DFT results

Task: estimate the r2SCAN+rVV10 result for trigonal RhBaO6I (P312).
Answer: volume 15.1 Å³ per atom

Experiment gives Nb2O5 (C2/c) a volume of 11.91 Å³/atom (diffraction).
Task: estimate the DFT (PBEsol) result for N-Nb2O5 (C2/m).
Answer: volume 14.0 Å³ per atom

Task: estimate the r2SCAN+D3(BJ) result for monoclinic TiPt3TeSe7 (Cm) (+0.8% isotropic strain within the (001) plane).
Answer: volume 22.8 Å³ per atom

Q: What does DFT (PBEsol) give for orthorhombic Na2SiSe3 (Cmc21) (+0.5% isotropic strain within the (001) plane)?
A: The volume is 27.7 Å³ per atom.

Task: estimate the r2SCAN meta-GGA result for K2CN2 (I4/mmm).
Answer: volume 24.3 Å³ per atom

Q: What does SevenNet-l3i5 (machine-learned potential) give for hexagonal CdAu5 (P-62m)?
A: The volume is 18.5 Å³ per atom.

Task: estimate the DFT (PBEsol) result for tetragonal AlNaSiSe4 (I-4).
Answer: volume 26.8 Å³ per atom

When C26H18Se2 (P-1) is measured, the volume is 11.06 Å³/atom (292 K, diffraction).
Q: What does rVV10 give for triclinic C26H18Se2 (P-1) (remark: doubtful: the cell isn't fully relaxed)?
A: The volume is 10.4 Å³ per atom.

Task: estimate the DFT (PBEsol) result for tetragonal Pd12NbZrSb2 (I4/mmm) (uniaxial [100] strain of +0.8%).
Answer: volume 15.6 Å³ per atom

In the lab, unstrained ScTe (P63/mmc) shows a volume of 24.71 Å³/atom (293 K, diffraction).
Q: What does r2SCAN meta-GGA give for hexagonal scandium monotelluride (P63/mmc) (-0.75% isotropic strain within the (10-10) plane)?
A: The volume is 25.2 Å³ per atom.

Task: estimate the GAM result for Cs2US4 (I4/mmm).
Answer: volume 34.8 Å³ per atom

Q: What does r2SCAN meta-GGA give for Sr2OTe (P4/nmm) (at 6 GPa)?
A: The volume is 24.7 Å³ per atom.

Q: What does HSE06 hybrid DFT give for Hf2N2Se (P63/mmc)?
A: The volume is 14.7 Å³ per atom.

Task: estimate the WC result for ZnSnP14 (Pnma).
Answer: volume 19.5 Å³ per atom

Experimentally, InS (Pnnm) has a volume of 23.29 Å³/atom (diffraction).
Task: estimate the DFT (PBEsol) result for InS (Pnnm).
Answer: volume 23.1 Å³ per atom

Q: What does MS2 give for cubic RuNb3 (Pm-3n)?
A: The volume is 17.0 Å³ per atom.